Computed values

BeZn4S4Se [Imm2] by HSE06 → calculated direct gap E_g,dir 3.348 eV
Mg3N2 [P63/mmc], -0.75% biaxial strain in the (0001) plane by GGA-PBEsol → strain energy 1.255 meV per atom, average in-plane stress (tensile positive) -2.165 GPa
Sc2Te [I4/mmm], (001) biaxial strain, ε = +1.5% by r²SCAN+SOC → cell volume per atom 23.1 Å³ per atom
Rb2NaInBr4 [P2/m] by MACE-MPA-0 (machine-learned potential) → wavenumber of the lowest-lying optical phonon at the Brillouin zone centre (negative if imaginary) 27.43 cm⁻¹
Ag5Cu4 [I4/mmm] by GGA-PBEsol (remark: without LO-TO splitting) → highest phonon wavenumber at q = 0 (without LO–TO splitting) 194 cm⁻¹
Na2HPS4 [P1] by r²SCAN → calculated direct gap E_g,dir 2.845 eV
Rb2Ra2O3 [C2/m] by r²SCAN+D4 → CBM effective mass 0.40 m_e
ordered Sr0.75Ca0.25NiC [I-42m] by revTPSS → density of states within about 0.4 eV of the Fermi energy 0.456 states/eV per atom
Cu2HgSiSTe2Se [Cm], +1.2% shear deformation between [001] and [010] by PET-OMat-S (machine-learned potential) (remark: without LO-TO splitting) → highest phonon wavenumber at q = 0 (without LO–TO splitting) 439 cm⁻¹
KInSe2 [P-3m1] by PET-OMAD-S (machine-learned potential) → bulk modulus B 38 GPa
W6IrNi [Pm-3], lattice fixed to that of Nb6IrNi by OFR2 → density of states within about 0.2 eV of the Fermi energy 1.276 states/eV per atom
KGaO2 [Pna2_1] by LDA (remark: doubtful) → harmonic mean of the directional hole effective masses 3.988 m_e
H4SnP2F2 [C2/m], (001) biaxial strain, ε = -3% by r²SCAN+D3(BJ) → strain energy 5.626 meV per atom, average in-plane stress (tensile positive) -2.204 GPa
CsAlSeS [Ama2], +1% uniaxial strain along [001] by MACE-MPA-0 (machine-learned potential) → cell volume per atom 37.2 Å³ per atom
Na2HgBr2I2 [P1] by HSE06 → E_f -1.13 eV/atom
LuAlTa2O8 [Cmmm] by MS1 → cell volume per atom 11.6 Å³ per atom
Sr2OI2 [Ibam] by SCAN+rVV10 → cell volume per atom 31.5 Å³ per atom; vs experiment: volume 31.09 Å³/atom (173 K, diffraction)
Na2CaSnBr6 [R3] by r²SCAN+SOC (remark: doubtful) → CBM effective mass 1.74 m_e
SiSn [Pmm2] by HSE06 → calculated band-gap energy 0.86 eV
MgZn4Se5 [R3m] by B3LYP+SOC → calculated direct gap E_g,dir 2.374 eV
CsCuSe [Cmcm] by GGA-PBEsol (remark: doubtful) → harmonic mean of the directional hole effective masses 0.493 m_e
CdTa2O6 [Imm2] by N12 → direction-averaged optical dielectric constant 5.590, mean long-wavelength refractive index 2.364
LiTiPdAl [F-43m] by BEEF-vdW → bulk modulus B 112 GPa
HfZr2S6 [P-31m] by HSE06+D3(BJ) → calculated band-gap energy 1.71 eV
ilmenite-type MnIrO3 by GGA-PBEsol (remark: not the ground state) → E_f -0.99 eV/atom
In2Se5 [I4/m] by PET-OMAD-S (machine-learned potential) → elastic modulus C44 14.44 GPa, Poisson's ratio from the Hill-averaged bulk and shear moduli 0.154, polycrystalline longitudinal sound velocity 2.918 km/s, transverse sound velocity v_t of the polycrystalline aggregate 1.866 km/s, Θ_D (elastic) 204.8 K
Ti2V3 [Fmmm] by r²SCAN+SOC → calculated band-gap energy 0.00 eV
ordered In0.5Al0.5P0.25Sb0.75 [R3m] by GGA-PBEsol → E_f -0.10 eV/atom
NbO [Pm-3m] by BEEF-vdW → density of states within about 0.2 eV of the Fermi energy 0.394 states/eV per atom
Au2HgGeS2Te2 [C2], lattice fixed to that of Ag2HgGeS2Te2 by HSE06 → calculated band-gap energy 1.58 eV
Zn2Ga3ScO8 [R-3m] by r²SCAN → D_calc 5.682 g/cc, ⟨d_NN⟩ 1.989 Å, a-axis lattice constant 5.933 Å, unit cell dimension c 14.75 Å, mean distance d_avg of the 6 nearest atoms from the Sc site 2.083 Å
HfRuNiSi2 [I-4m2] by HSE12 → cell volume per atom 14.1 Å³ per atom